Calculated properties

Crystal & Space group & measured & Method & Average volume per atom [Å^3/atom] \\
\hline
Rb$_{2}$AgBiBr$_{6}$ & P4/mmm, no. 123 & - & DFT-LDA & 34.3 \\
corundum-type In2O3 & R-3c & volume 12.61 Å³/atom (diffraction) & PBEsol+D3(BJ) & 12.8 \\
cubic germanium monotelluride & - & volume 27.27 Å³/atom (diffraction) & DFT (PBEsol) & 25.6 \\
Cd3ZnTe4 & Cm & - & bond-order (force field) & 32.3 \\